Computed values

Compound	Symmetry	Case	expt.	Functional	Remark	Result
ZrTiTa2Mo6	Amm2	-	-	DFT (r2SCAN)	-	longest Mo bond length in the first coordination shell 3.285 Å
AgLa2Y	P4mm	-	-	DFT (PBEsol)	-	Debye temperature ΘD from the average sound velocity 183.4 K
Cd3ZnSe3Te	Cm	uniaxial [100] strain of +0.75%	-	hybrid DFT (HSE06)	-	lowest optical-branch frequency at the BZ center (negative for an imaginary mode) 33.38 cm⁻¹
Ba2P	Fm-3m	-	-	hybrid DFT (HSE06)	-	lowest optical-branch frequency at the BZ center (negative for an imaginary mode) 78.92 cm⁻¹
SnSiS4	I-4	-	-	PET-OMat-S (machine-learned potential)	-	B0 16 GPa
ZrZnSn2	P4/mmm	-	-	DFT (PBEsol)	-	formation energy from the elements -0.24 eV atom⁻¹
InGaAlVAs4	Pm	uniaxial [100] strain of +1.6%	-	r²SCAN0	-	largest local magnetic moment (spin contribution) 2.014 Bohr magnetons; strain-induced change in total energy 1.782 meV/atom; uniaxial normal stress (compression negative) 1.479 GPa
NaHfZrN3	C2/m	-	-	DFT (PBEsol)	-	formation energy from the elements -1.50 eV atom⁻¹
MoSi2-type Zr2Pd	I4/mmm	-	-	DFT (PBEsol)	-	G_VRH 52.11 GPa; E_VRH 138.5 GPa; second-order elastic constant C11 210.3 GPa; second-order elastic constant C12 98.79 GPa; second-order elastic constant C13 111.0 GPa; second-order elastic constant C33 162.2 GPa
TiVCo2Sb2	P-4m2	-	-	rSCAN	-	mean density of states in a window of roughly ±0.2 eV centred on EF 0.433 states/eV per atom; spin polarization around the Fermi energy 98.62 %; largest local magnetic moment (spin contribution) 1.610 Bohr magnetons
AuLi2PSe4	I-42m	-	-	hybrid DFT (HSE06)	-	conduction-band effective mass 0.20 m0
NbLiCu4	F-43m	-	-	PET-OMat-S (machine-learned potential)	-	G_VRH 49.01 GPa; E_VRH 128.5 GPa; second-order elastic constant C11 161.1 GPa; second-order elastic constant C12 88.99 GPa; second-order elastic constant C44 60.23 GPa; Poisson's ratio νH in the Hill approximation 0.310
ScNbP2	R-3m	at the lattice parameters of ScZrP2	-	DFT (r2SCAN)	-	mean nearest-neighbour distance 2.631 Å; ⟨dNN⟩ (Nb site, 6-fold coordination) 2.613 Å
Zn2Cd2STe3	C2	-	-	hybrid DFT (HSE06)	-	calculated direct gap Eg,dir 1.737 eV
L12 TiPd3	Pm-3m	-	-	DFT (PBEsol)	-	⟨vF⟩ 2.074 10⁵ m/s
Ir5Pt	Cmmm	-	-	vdW-DF2	-	calculated electronic band gap 0.00 eV
beta-beryllium oxide	-	uniaxial [110] strain of +1%	unstrained BeO (P42/mnm): volume = 6.97 Å³/atom (diffraction)	hybrid DFT (HSE06)	-	mean atomic volume 7.1 Å3/atom
Ca2VAsO7	Cm	-	-	r²SCAN+D3(BJ)	without LO-TO splitting	highest phonon wavenumber at q = 0 (without LO–TO splitting) 943 cm⁻¹
Ge4SF6	R3	at a pressure of 1.5 GPa	-	r²SCAN+D3(BJ)	-	mean atomic volume 16.4 Å3/atom
InGa3NAs3	Amm2	-	-	DFT-LDA	-	mean density of states in a window of roughly ±0.2 eV centred on EF 0.222 states/eV per atom
ScPt2Zn3	P6/mmm	(0001) plane strained biaxially by +1%	-	hybrid DFT (HSE06)	-	mean density of states in a window of roughly ±0.2 eV centred on EF 0.494 states/eV per atom; strain-induced change in total energy 1.880 meV/atom; average in-plane stress (σxx + σyy)/2 (tensile > 0) 1.901 GPa
TiAg3	P63/mmc	(0001) plane strained biaxially by +2%	-	DFT (PBEsol)	-	length of lattice vector a 5.889 Å; unit-cell edge length c 4.546 Å; density 9.036 g/cm3; mean nearest-neighbour distance 2.831 Å; shortest center-to-vertex distance in the Ag coordination polyhedron 2.831 Å; longest Ag bond length in the first coordination shell 2.967 Å
NaCuGaBO4	I-4	on the lattice of CuAgGaBO4	-	DFT (PBEsol)	-	calculated direct gap Eg,dir 0.539 eV
NaRa2O6Br	Fm-3m	(001) plane strained biaxially by -1.5%	-	DFT (PBEsol)	-	calculated electronic band gap 0.76 eV
Sc3CuAl3Ge2	P-62m	-	-	DFT (r2SCAN)	-	ρab (phonon-limited, 300 K) 27.81 μΩ-cm; c-axis ρe-ph at room temperature 42.54 μΩ-cm; total EPC strength λ 0.361; 300 K electron mean free path 6.250 nm
Mo3C	Immm	-	-	SCAN+rVV10	-	mean density of states in a window of roughly ±0.2 eV centred on EF 0.663 states/eV per atom; ⟨vF⟩ 4.639 10⁵ m/s
stannite-type copper magnesium tin selenide	-	-	density = 5.197 g/cm³ (tetragonal, polycrystal, calculated from X-ray cell), a = 5.721, c = 11.435 Å (tetragonal)	DFT (r2SCAN)	-	density 5.065 g/cm3; mean nearest-neighbour distance 2.461 Å; length of lattice vector a 5.799 Å; unit-cell edge length c 11.42 Å; ⟨dNN⟩ (Mg site, 4-fold coordination) 2.585 Å
Cu2SiO3	Cmc21	(100) plane strained biaxially by +0.8%	-	rVV10	-	strain-induced change in total energy 1.544 meV/atom; average in-plane stress (σxx + σyy)/2 (tensile > 0) 2.379 GPa
ordered Al0.5In0.5O	I4mm	-	-	DFT (r2SCAN)	-	lowest optical-branch frequency at the BZ center (negative for an imaginary mode) 206.8 cm⁻¹; ε∞ (isotropic average) 4.463; long-wavelength refractive index n∞ averaged over polarisation directions 2.112; ne − no 0.120
rock-salt zirconium nitride	-	+4.5% shear deformation between [001] and [110]	-	HISS	without LO-TO splitting	highest phonon wavenumber at q = 0 (without LO–TO splitting) 529 cm⁻¹
wurtzite magnesium oxide	P63mc	-	MgO (rocksalt, Fm-3m): band gap = 7.77 eV (300 K)	hybrid DFT (HSE06)	-	calculated electronic band gap 5.18 eV
MgS (magnesium sulfide)	P42/mnm	(110) plane strained biaxially by +2%	unstrained MgS (Fm-3m): volume = 17.61 Å³/atom (diffraction)	DFT (r2SCAN)	-	mean atomic volume 24.0 Å3/atom